crystal & space group & system & theory & remark & result & lab value \\
\hline
thortveitite (Sc2Si2O7) & C2/m & at 10 GPa & r2SCANh & - & calculated bandgap 6.2 eV & - \\
rhombohedral In7NAs6 & R3m & -1.6% biaxial strain in the (0001) plane & HSE & - & calculated bandgap 0.0 eV & - \\
monoclinic CaTeF6 & C2/m & - & optB88-vdW & doubtful: it includes the strain energy of another functional's geometry & heat of formation -2.8 eV per atom & - \\
tetragonal Co3Al2Si & P4/mmm & no spin & r²SCAN & - & atomic volume 11 Å³/atom & - \\
orthorhombic ordered GaP0.25As0.75 & Amm2 & - & rSCAN & - & heat of formation -0.5 eV per atom & - \\
hexagonal Re & P63/mmc & - & r²SCAN & - & calculated bandgap 0.0 eV & Re (phase not stated): band gap = 0 eV (a metal, no gap) \\
rhombohedral PbSrSTe & R3m & - & LDA & - & hole eff. mass (directional harmonic avg.) 0.365 m₀; Voigt–Reuss–Hill shear modulus 27.46 GPa; Hill-averaged Young's modulus 69.74 GPa; stiffness matrix element C11 84.85 GPa; stiffness matrix element C12 27.63 GPa & - \\
Pb3S2Se & P63/mmc & - & r²SCAN & - & hole eff. mass (directional harmonic avg.) 0.281 m₀ & - \\
montroydite (HgO) & Pnma & +1.5% uniaxial strain along [100] & rev-vdW-DF2 & - & electron effective mass m* 1.24 m₀ & - \\
rhombohedral SrSnF6 & R-3 & - & PET-MAD-S 1.6 (machine-learned potential) & doubtful: it relaxed to a cell whose proportions differ from the given one's by over 8% & heat of formation -3.3 eV per atom & - \\
monoclinic Mn2Pt2Ni7 & C2/m & - & PET-OMat-S (machine-learned potential) & - & heat of formation -0.1 eV per atom & - \\
cubic Ni2AuSn & F-43m & - & r²SCAN & - & density of states within about 0.2 eV of the Fermi energy 0.584 states/eV per atom; mean Fermi speed 6.176 10⁵ m/s & - \\
triclinic MgMn2NbO6 & P1 & - & HSE12 & doubtful & electron effective mass m* 3.13 m₀ & - \\
orthorhombic FePtPd3Cu3 & Pmm2 & - & SevenNet-0 (machine-learned potential) & without LO-TO splitting & highest Γ-point phonon frequency 209 cm⁻¹ & - \\
tetragonal Mg3NbAu4 & P4/mmm & -1% biaxial strain in the (001) plane & MS-PBEl & - & atomic volume 17 Å³/atom & - \\
orthorhombic CsRbMnF5 & Pmmm & - & vdW-DF2 & doubtful & electron effective mass m* 5.49 m₀ & - \\
orthorhombic Rh3Co13 & Cmm2 & -1% biaxial strain in the (010) plane & GGA-PBEsol & - & a-axis lattice constant 5.010 Å; b-axis length 8.108 Å; c 8.587 Å; D_calc 10.23 g/cm3; mean nearest-neighbor separation 2.428 Å; shortest Rh–neighbor distance in the first coordination shell 2.476 Å & - \\
hexagonal MnPtFe6 & P-6m2 & - & MACE-MPA-0 (machine-learned potential) & - & atomic volume 12 Å³/atom & - \\
tetragonal LaFeO3 & P4/mbm & - & TM & doubtful & atomic volume 11 Å³/atom & LaFeO3 (Pnma): volume = 12.10 Å³/atom (50 K, diffraction) \\
monoclinic Fe7Sn7F34 & C2/m & - & GGA-PBEsol & not the ground state & largest on-site spin moment 3.928 μB & - \\
tetragonal VCrIr6 & P4/mmm & - & WC & - & net magnetization 0.2 μB/atom & - \\
post-perovskite MgGeO3 & Cmcm & +1% biaxial strain in the (001) plane, other dimensions held & r²SCAN & doubtful & hole eff. mass (directional harmonic avg.) 1.661 m₀ & - \\
tetragonal Li2LaSi2 & P4/mmm & - & vdW-DF2 & - & atomic volume 22 Å³/atom & - \\
cubic LiVPtHg & F-43m & - & r²SCAN & - & stiffness matrix element C44 60.26 GPa; νH 0.399; polycrystalline longitudinal sound velocity 3.900 km s⁻¹; shear sound speed (polycrystalline) 1.599 km s⁻¹; ΘD (elastic) 217.9 K & - \\
InAl4P4As & I-4 & - & r²SCAN & - & shear sound speed (polycrystalline) 3.829 km s⁻¹; ΘD (elastic) 453.3 K & - \\
monoclinic ordered CsPbI0.75Cl2.25 & Pm & +1% biaxial strain in the (100) plane & mBEEF & - & calculated bandgap 3.1 eV & - \\
GeSb2S4 & I-4m2 & - & MACE-MPA-0 (machine-learned potential) & without LO-TO splitting & highest Γ-point phonon frequency 225 cm⁻¹ & - \\
orthorhombic Hf2ZrCrN4 & Pmmm & - & optB86b-vdW & - & net magnetization 0.3 μB/atom & - \\
orthorhombic MgGa2SiAs4 & Aem2 & - & r²SCAN & - & heat of formation -0.4 eV per atom & - \\
tetragonal Ti5Cu4Al & P4/mmm & on the lattice of Ti5Ru4Al & MACE-MPA-0 (machine-learned potential) & - & stiffness matrix element C11 118.0 GPa; stiffness matrix element C12 109.7 GPa; stiffness matrix element C13 118.1 GPa; stiffness matrix element C33 119.2 GPa; stiffness matrix element C44 80.09 GPa & - \\
L-cysteine form I (C3H7NO2S) & - & - & HSE12s & doubtful & hole eff. mass (directional harmonic avg.) 9.180 m₀ & - \\
scheelite-type SrMoO4 & I41/a & at 16 GPa & r²SCAN & - & atomic volume 13 Å³/atom & SrMoO4 (I41/a) at ambient pressure: volume = 14.71 Å³/atom (diffraction) \\